DFT results

InGaSSe, sheet, +1.5% biaxial strain in its plane by HSE06@PBE => calculated bandgap 2.18 eV
AuCd (P63/mmc), on the lattice of AuSn by DFT (PBE) => calculated bandgap 0.00 eV
IrAg₂CuAl₂ (P4̄m2, No. 115) by DFT (PBE) => calculated bandgap 0.00 eV
Cd₂HgS₂Se (P3m1, No. 156), pressurized to 0.5 GPa by HSE06@PBE => calculated bandgap 0.96 eV
ZnCuSi (P6̄2m, No. 189) by WC => calculated bandgap 0.00 eV
Li₂TaNbO₆ (C2, No. 5), biaxially strained by -1.5% in the (001) plane by DFT (PBE) => calculated bandgap 3.76 eV
thiogallate-type CdAl₂Se₄ by PBE0@PBE => calculated bandgap 3.68 eV; vs observed: optical gap = 2.95 eV (assuming a direct transition, at room temperature, by optical transmittance and reflectance, on a single crystal)
SbBN₂ (C2/m, No. 12), lattice fixed to that of AlBN₂ by rev-vdW-DF2 => calculated bandgap 0.00 eV
Sc₂Pd₃Al₃ (P4̄m2, No. 115), +2.25% (001) biaxial strain, out-of-plane dimension fixed by DFT-LDA => calculated bandgap 0.00 eV
Mg7ZnO8 (P2/m), -1.5% biaxial strain in the (010) plane by PW91 => calculated bandgap 3.81 eV
In₃AlP₃As (P3m1, No. 156), uniaxial strain ε = +0.75% along [0001] by HSE06 hybrid DFT => calculated bandgap 1.33 eV
Ga3AlN4 (Amm2) by revTPSS => calculated bandgap 2.10 eV; vs observed: Al0.25Ga0.75N (alloy): optical gap = 4.2 eV (film, nanostructure, 10 K, approximate absorption edge, waveguide layer in GaN quantum dot heterostructure, photoluminescence excitation)